Simulation summary

formula & symmetry & theory & result & lab value \\
\hline
hexagonal La2O2S & P-3m1 & HSE06 & average volume per atom 20 Å³ per atom & volume 19.70 Å³/atom (diffraction) \\
γ′-GaSe & #166 & HSE06 & theoretical VBM–CBM gap 2.1 eV & GaSe (phase not stated): band gap 2.09 eV (298 K) \\
CoTaO4 & #13 & DD-r2SCANH with spin-orbit coupling & minimum direct energy gap less the fundamental gap with the dielectric-dependent hybrid DD-r²SCANH 0.10 eV & - \\
CdI2-type Zn(OH)2 & - & HSE06 & theoretical min. direct gap 4.71 eV & - \\